Within DFT (r2SCAN), hexagonal Cr$_{2}$MoVN$_{4}$ [No. 187] (P-6m2-ordered, unlike-pair fraction 18%) is found to have a density of states within about 0.4 eV of the Fermi energy of 0.482 states/eV per atom.
monoclinic PbHg$_{3}$Te$_{4}$ [No. 8] was studied in PET-MAD-S 1.6 (machine-learned potential), where its atomic volume equals 38.2 Å³ per atom.
Within hybrid DFT (HSE06), monoclinic LaLuCu$_{2}$O$_{5}$ [No. 8] (+3.6% [010] uniaxial strain) is found to have a density of states within about 0.2 eV of the Fermi energy of 0.141 states/eV per atom.
Within hybrid DFT (HSE06), orthorhombic PtSi$_{4}$ [No. 68] (under 5 GPa pressure) is found to have a density of states within about 0.2 eV of the Fermi energy of 0.056 states/eV per atom.
tetragonal Zr$_{4}$MoGe$_{3}$ [No. 140] was studied in DFT (r2SCAN), where its elastic stiffness constant C$_{33}$ equals 269.7 GPa, its elastic stiffness constant C$_{44}$ equals 47.32 GPa, its ν$_{VRH}$ equals 0.287, its longitudinal sound velocity v$_{l}$ (polycrystalline) equals 5.674 km s⁻¹, its polycrystalline transverse sound velocity equals 3.099 km s⁻¹ and its Debye characteristic temperature from elastic data equals 389.2 K.
Within DFT (r2SCAN), tetragonal Rb$_{2}$FeF$_{5}$ [No. 123] (-3% [001] uniaxial strain) is found to have an atomic volume of 18.7 Å³ per atom. Experimentally, unstrained Rb2FeF5 (Pnma) has a volume of 16.48 Å³/atom (diffraction).
Within DFT (LDA), cubic ordered PbHf$_{0.5}$Ti$_{0.5}$O$_{3}$ [No. 225] is found to have an atomic volume of 12.6 Å³ per atom.
Within MS-B86bl, orthorhombic Mn$_{2}$CoPt$_{2}$Pd$_{3}$ [No. 38] (under 20 GPa pressure) is found to have a calculated energy gap of 0.00 eV.
monoclinic ordered Hg$_{0.5}$Zn$_{0.5}$Se [No. 8] (Cm-ordered, unlike-pair fraction 54%) was studied in Stillinger-Weber (force field), where its K$_{0}$ equals 59 GPa.
orthorhombic Y$_{4}$AgAuZn$_{2}$ [No. 25] was studied in hybrid DFT (HSE06), where its density of states within about 0.2 eV of the Fermi energy equals 0.479 states/eV per atom.
A15 V$_{3}$Ge was studied in TM, where its ΔH$_{f}$ equals -0.44 eV per atom. When it is measured, the formation enthalpy is -0.3659 eV/atom (cubic, 298 K).
Within DFT (PBEsol), layered perovskite Sr2MoO4 [I4/mmm] is found to have a calculated energy gap of 0.00 eV. Measurements on it find a band gap of 0 eV (a metal, no gap).
monoclinic ordered Hg$_{0.2}$Zn$_{0.8}$S$_{0.4}$Te$_{0.6}$ [No. 8] was studied in Stillinger-Weber (force field), where its K$_{0}$ equals 74 GPa.
Within mBJ, tetragonal CS$_{2}$ [No. 136] (under 1 GPa pressure) is found to have a m$_{e}$* of 1.36 m0.
hexagonal MoCr$_{2}$AlC$_{2}$ [No. 194] was studied in DFT (r2SCAN), where its density of states within about 0.4 eV of the Fermi energy equals 0.497 states/eV per atom, its spin polarization around the Fermi energy equals 16.42 %, its Voigt–Reuss–Hill shear modulus equals 112.3 GPa, its Hill-averaged Young's modulus equals 274.0 GPa, its elastic stiffness constant C$_{11}$ equals 325.9 GPa and its elastic stiffness constant C$_{12}$ equals 100.2 GPa.
tetragonal Nb$_{4}$CrOsB$_{4}$ [No. 83] was studied in DFT (PBEsol), where its K$_{0}$ equals 293 GPa.
Within DFT (r2SCAN), rhombohedral Ta$_{2}$WB$_{6}$ [No. 166] (+2% [11-20] uniaxial strain, lateral dimensions fixed) is found to have a density of states within about 0.2 eV of the Fermi energy of 0.357 states/eV per atom, an energy relative to the unstrained structure of 6.642 meV atom⁻¹ and a uniaxial stress σ (positive in tension) of 11.63 GPa.
Within hybrid DFT (HSE06), cubic LiLuNiPb [No. 216] (+0.5% equibiaxial strain in (001)) is found to have an atomic volume of 17.5 Å³ per atom.
triclinic C$_{16}$Co$_{2}$F$_{24}$Se$_{8}$ [No. 2] (using the C$_{16}$Co$_{2}$F$_{24}$S$_{8}$ cell parameters) was studied in hybrid DFT (HSE06) (remark: doubtful: the run may have ended in a false, metastable or unconverged electronic or spin state), where its calculated lowest direct band-gap energy E$_{dir}$ equals 1.011 eV and its maximum local spin moment equals 0.020 μ_B.
Within hybrid DFT (HSE06), monoclinic NaLiGaSbS$_{4}$ [No. 10] (using the NaLiScSbS$_{4}$ cell parameters) is found to have a calculated lowest direct band-gap energy E$_{dir}$ of 1.704 eV and a directionally averaged hole effective mass (harmonic mean) of 0.573 m0.
WRu8 [I4/mmm] was studied in rev-vdW-DF2 (remark: doubtful: it includes the strain energy of another functional's geometry), where its ΔH$_{f}$ equals 0.09 eV per atom.
tetragonal Cs$_{2}$PtF$_{5}$ [No. 123] (using the Fr$_{2}$PtF$_{5}$ cell parameters) was studied in DFT (PBEsol), where its density of states within about 0.2 eV of the Fermi energy equals 0.062 states/eV per atom.
orthorhombic Ba$_{2}$CoCuN$_{2}$ [No. 47] was studied in hybrid DFT (HSE06), where its atomic volume equals 19.5 Å³ per atom.
Within EAM (force field), trigonal NiCu$_{5}$Al$_{4}$ [No. 156] (remark: without LO-TO splitting) is found to have an ω$_{max}$(Γ) of 282 cm⁻¹.